calcium palladium germanide (CaPd2Ge2) (I4/mmm)
functional: GGA-PBEsol
formation energy: -0.75 eV per atom

ordered Hf0.5Ti0.5Se2 (C2/m)
functional: r²SCAN
remark: doubtful: it includes the strain energy of another functional's geometry
formation energy: -1.41 eV per atom

Co8B3C (P422)
functional: PBEsol+SOC
electronic density of states near the Fermi level (within about 0.4 eV): 1.054 states/eV per atom
highest spin magnetic moment among all atomic sites: 0.889 μB
largest magnitude of the atomic orbital moment μL: 0.029 μB

sodium lithium yttrium phosphide (NaLi2YP2) (P-3m1)
functional: vdW-DF-C09
formation energy: -0.97 eV per atom

calcium scandium sulfide (CaScS2) (P63/mmc)
functional: GGA-PBEsol
electron-phonon resistivity at 300 K: 27.2 μΩ·cm

galena (lead(II) sulfide), +1% uniaxial strain along [110], other dimensions held
functional: DFT-LDA
remark: without LO-TO splitting
highest Γ-point phonon frequency: 79 cm⁻¹
experiment: unstrained PbS (Fm-3m): highest zone-centre phonon = 65 cm⁻¹ (at 300 K)

RuAl2 (I4/mmm)
functional: rev-vdW-DF2
volume: 13.9 A^3/atom

cesium rubidium gold bromide (Cs5RbAu2Br4) (C2)
functional: r²SCAN
ε(0): 5.5

PtLaGe2Si (I4mm)
functional: SevenNet-l3i5 (machine-learned potential)
volume: 19.9 A^3/atom

TiMo3C2Ge2 (P3m1), on the lattice of Nb3TiC2Ge2
functional: r²SCAN
electron-phonon resistivity at 300 K: 48.4 μΩ·cm

intermetallic BaAl2Cd2 (I4/mmm)
functional: GGA-PBEsol
lowest zone-center optical phonon frequency (negative if imaginary): 53.15 cm⁻¹

barium iridium zinc oxide (Ba2IrZnO6) (Fm-3m), at 6 GPa
functional: MACE-MPA-0 (machine-learned potential)
remark: not the ground state
volume: 13.3 A^3/atom

SrLaAg2Ga2 (P-3m1), +2.4% uniaxial strain along [11-20], other dimensions held
functional: r²SCAN
lowest zone-center optical phonon frequency (negative if imaginary): 64.79 cm⁻¹

CuAgBa2Te2F2 (P-4m2), at 2 GPa
functional: r²SCAN
lattice parameter along the a axis: 4.467 Å
lattice constant c: 9.299 Å
ρ_calc: 6.617 g/cm³
mean nearest-neighbor separation: 2.708 Å
min. Cu–1NN distance: 2.772 Å
longest center-to-vertex distance in the Cu coordination polyhedron: 2.772 Å

beryllium silver vanadium oxide (BeAgVO4) (I-4)
functional: GGA-PBEsol
lowest zone-center optical phonon frequency (negative if imaginary): 68.30 cm⁻¹
average ε∞: 4.639
average lattice thermal conductivity at 300 K: 3.082 W/(m·K)
phonon thermal conductivity κph in the plane normal to c at 300 K: 3.362 W/(m·K)
lattice thermal conductivity κL along c at 300 K: 2.522 W/(m·K)
isotopically pure lattice thermal conductivity κ_pure at 300 K, averaged over x, y and z: 3.086 W/(m·K)

MoKCs2BrF5 (I4mm), +1.5% biaxial strain in the (001) plane
functional: CHGNet 0.3.0+D3(BJ) (machine-learned potential)
volume: 23.9 A^3/atom